* FeGaSi (No. 12): PBEsol heat of formation -0.23 eV per atom
* CoPdPt₆Ge₄ (No. 6): PBEsol volume per atom 14.7 Å3/atom
* ordered Ba₀.₅Sr₀.₅MgSi (No. 99), -3.6% uniaxial strain along [100], other dimensions held: r2SCAN N(E) within ~0.2 eV of EF 0.069 states/eV per atom, energy difference ΔE with respect to the unstrained lattice 10.76 meV/atom, uniaxial tensile stress (negative in compression) -3.582 GPa
* Ag₂Te₂Se (No. 12), -4.5% biaxial strain in the (001) plane: r2SCAN N(E) within ~0.2 eV of EF 0.460 states/eV per atom, mean in-plane stress σ∥ (positive = tensile) -2.589 GPa
* NaCu₂VS₄ (No. 111): r2SCAN volume per atom 24.6 Å3/atom
* Ba₆Bi₃N₂ (No. 139), -2% uniaxial strain along [110]: HISS (remark: doubtful: it relaxed to a cell whose proportions differ from the given one's by over 8%) N(E) within ~0.4 eV of EF 0.553 states/eV per atom, energy difference ΔE with respect to the unstrained lattice 2.328 meV/atom, uniaxial tensile stress (negative in compression) -0.915 GPa
* RbPH (No. 1), on the lattice of CsPH: PBEsol conduction-band effective mass 0.52 mₑ
* BaSr₂Ti₃O₉ (No. 164), +0.8% uniaxial strain along [11-20]: PBEsol energy difference ΔE with respect to the unstrained lattice 0.620 meV/atom, uniaxial tensile stress (negative in compression) 2.287 GPa
* Zr₂IrCo (No. 123): PET-OMat-S (machine-learned potential) bulk modulus B 169 GPa
* Fe₂Pd₃Ni₃ (No. 6): AM05 N(E) within ~0.2 eV of EF 1.048 states/eV per atom, near-EF spin polarization -64.66 %, maximum local spin moment 2.794 μB
* Cs₂AgRhF₆ (No. 225): r2SCAN threshold energy for strong absorption (10 per micrometer) 2.969 eV, reflectance at 589 nm 10.62 %, real refractive index (589 nm) 1.967, extinction coefficient κ (λ = 589 nm) 0.001, real refractive index (193 nm) 2.055, extinction coefficient κ (λ = 193 nm) 0.220
* Au₂AsPSe₈ (No. 81): MACE-MPA-0 (machine-learned potential) (remark: doubtful: it relaxed to a cell whose proportions differ from the given one's by over 8%; without LO-TO splitting) highest Γ-point phonon frequency 298 1/cm
* C₃H₈ClNO₄ (No. 14), at 4 GPa: r2SCAN+D3(BJ)-ATM volume per atom 7.7 Å3/atom [measured: C3H8ClNO4 (P21/c) at ambient pressure: volume 9.71 Å³/atom (293 K, diffraction)]
* rhombohedral P, -2% biaxial strain in the (0001) plane: r2SCAN+D3(BJ) cell length a 3.371 angstrom, lattice parameter c 9.179 angstrom, theoretical density 3.417 g/cm³, average nearest-neighbor distance 2.265 angstrom, d_min(P–first shell) 2.265 angstrom, longest center-to-vertex distance in the P coordination polyhedron 2.265 angstrom [measured: unstrained P (cubic): density 1.83 g/cm³]
* Mg2Hg2S3Se (R3m): mBJ harmonic average of the effective mass of holes over crystal directions 0.475 mₑ, median energy of optical excitations 6.694 eV
* YIr₂In (No. 194), +3% uniaxial strain along [1-100]: r2SCAN mean strain normal to the load axis -1.171 %
* YZn₄Ga (No. 65): PET-OMat-S (machine-learned potential) Voigt–Reuss–Hill shear modulus 37.40 GPa, Hill-averaged Young's modulus 95.82 GPa, Poisson's ratio from the Hill-averaged bulk and shear moduli 0.281, vL (polycrystal) 4.300 km s⁻¹, shear sound speed (polycrystalline) 2.373 km s⁻¹, Debye temperature derived from elastic moduli 303.2 K
* ordered Mo₀.₅W₀.₅Pt₂Si₃ (No. 6), -3% biaxial strain in the (001) plane, other dimensions held: OFR2 N(E) within ~0.4 eV of EF 0.204 states/eV per atom
* MgRhCo₂C (No. 123): PBEsol stiffness matrix element C13 110.7 GPa, stiffness matrix element C33 459.3 GPa, stiffness matrix element C44 93.00 GPa, maximum local spin moment 0.509 μB, Poisson's ratio from the Hill-averaged bulk and shear moduli 0.272, vL (polycrystal) 7.025 km s⁻¹
* InAl₂P₃ (No. 44): PBEsol calculated Eg^dir 1.547 eV
* FeRhPtAu₅ (No. 25): PBEsol (remark: without LO-TO splitting) highest Γ-point phonon frequency 193 1/cm
* ordered Sn₀.₁₂₅Ge₀.₈₇₅ (No. 115): PET-OMat-S (machine-learned potential) Voigt–Reuss–Hill shear modulus 35.22 GPa, Hill-averaged Young's modulus 85.99 GPa, stiffness matrix element C11 103.3 GPa, stiffness matrix element C12 15.63 GPa, stiffness matrix element C13 35.00 GPa, stiffness matrix element C33 84.14 GPa
* ordered Cd₀.₆Zn₀.₄S₀.₂Te₀.₈ (No. 8): LDA conduction-band effective mass 0.06 mₑ
* Mg2GeO4 (I4/mmm), at 16 GPa: GLLB-SC harmonic average of the effective mass of holes over crystal directions 1.797 mₑ